Simulation summary

HfGeO₄ (hafnium germanate) (I4₁/amd) / r2SCAN meta-GGA / elastic stiffness coefficient c44 98.78 GPa / Γ-point frequency of the computational cell's topmost phonon branch 923.7 cm⁻¹ / Poisson's ratio from the Hill-averaged bulk and shear moduli 0.310 / polycrystalline longitudinal elastic wave velocity v_l 6.870 km s⁻¹ / polycrystalline transverse sound velocity 3.602 km s⁻¹ / Θ_D (elastic) 531.0 K
SnSb2Te4 (R-3m) / DFT-LDA / volume per atom 30.8 A^3/atom; vs expt.: volume 31.94 Å³/atom (diffraction)
Ru₂Ge (ruthenium germanide) (Immm) / HSE06 hybrid DFT / density of electronic states g(E) within roughly 0.4 eV on either side of the Fermi level 0.684 states/eV per atom / Γ-point frequency of the computational cell's topmost phonon branch 267.0 cm⁻¹
Ga₃AlN₂P₂ (P3m1) / PET-OMat-S (machine-learned potential) (remark: without LO-TO splitting) / highest-frequency Γ mode without LO–TO splitting 668 cm⁻¹
LaYGaSn (Amm2), on the lattice of LaYGaAl / DFT-LDA / theoretical energy gap 0.00 eV
intermetallic Ta₄W (R3̄m) / HSE06 hybrid DFT / lowest optical-branch frequency at the BZ center (negative for an imaginary mode) 128.0 cm⁻¹
RbKBr₂ (rubidium potassium bromide) (Fm3̄m) / DFT-LDA / formation energy per atom -1.98 eV/atom
stannite Cu2CdSnS4 (I-42m), at 6 GPa / PET-MAD-S 1.6 (machine-learned potential) / volume per atom 19.7 A^3/atom
Rb₂AuH₅ (rubidium gold hydride) (I4mm), in the Cs₂AuH₅ lattice / GGA-PBEsol (remark: without LO-TO splitting) / highest-frequency Γ mode without LO–TO splitting 2023 cm⁻¹
intermetallic NbIrNiZn (I4̄m2) / SevenNet-l3i5 (machine-learned potential) / volume per atom 14.4 A^3/atom
Y₂TeS (R3m) / HSE06 hybrid DFT / formation energy per atom -1.92 eV/atom
Zr2Mo3Al (R-3m), on the lattice of Zr2V3Al / GGA-PBEsol / density of electronic states g(E) within roughly 0.2 eV on either side of the Fermi level 0.712 states/eV per atom / direction-averaged ω_p 5.327 eV / bare in-plane plasma frequency ω_p,ab 5.962 eV / orientation-averaged ρλ product 9.691 10⁻¹⁶ Ω m² / product of resistivity and electron mean free path in the ab plane 7.873 10⁻¹⁶ Ω m²
Cs₂KRbAu₂P₂ (Pm) / SevenNet-l3i5 (machine-learned potential) / formation energy per atom -0.47 eV/atom
In₃AlO₆ (indium aluminum oxide) (P6̄m2) / r2SCAN meta-GGA / formation energy per atom -2.15 eV/atom
AuPO₄ (gold(III) phosphate) (C2/c) / HSE06 hybrid DFT / theoretical energy gap 3.50 eV
Ag₂ScGaSe₂Te₂ (C2) / B3PW91 / theoretical direct gap E_g,dir 2.545 eV
intermetallic Ni₂AuCd (P4/mmm), +0.5% axial strain in the [100] direction / PET-MAD-S 1.6 (machine-learned potential) (remark: without LO-TO splitting) / highest-frequency Γ mode without LO–TO splitting 224 cm⁻¹
Ba₂SnGe (barium tin germanide) (Amm2) / v2-sregTM / density of electronic states g(E) within roughly 0.2 eV on either side of the Fermi level 0.391 states/eV per atom / Fermi-surface average of v_F 2.870 10⁵ m/s
MgTe (magnesium telluride) (P4/nmm) / DFT-LDA / theoretical energy gap 1.83 eV; vs expt.: MgTe (phase not stated): band gap 3.49 eV
BeCa3O4 (I-42m) / HISS / theoretical direct gap E_g,dir 6.333 eV
Zn₂ZrTiO₆ (zinc zirconium titanium oxide) (R3) / HSE06+BSE / E_b (lowest direct exciton) 0.879 eV / first bright exciton energy E_X 4.290 eV / real part of the complex refractive index at 589 nm with excitonic effects 2.246
NaZrPO₅ (C2/c) / r²SCAN+D3(BJ) (remark: doubtful) / direction-averaged hole mass m_h (harmonic mean) 0.864 mₑ
Sr3STe2 (P-3m1) / PBEsol on HSE06 bands + spin-orbit coupling / isotropically averaged electron mobility μ_e at 300 K 57.05 cm² V⁻¹ s⁻¹ / μ_n (⊥ c, T = 300 K) 57.69 cm² V⁻¹ s⁻¹ / electron mobility parallel to c at 300 K 55.77 cm² V⁻¹ s⁻¹ / directionally averaged hole mobility at 300 K 40.76 cm² V⁻¹ s⁻¹ / hole drift mobility μ_p (⊥ c, T = 300 K) 50.55 cm² V⁻¹ s⁻¹ / 300 K hole mobility along the crystallographic c axis 21.20 cm² V⁻¹ s⁻¹
intermetallic AgTaWMo (Pm) / r²SCAN+rVV10 / density of electronic states g(E) within roughly 0.2 eV on either side of the Fermi level 0.759 states/eV per atom / Fermi-surface average of v_F 3.580 10⁵ m/s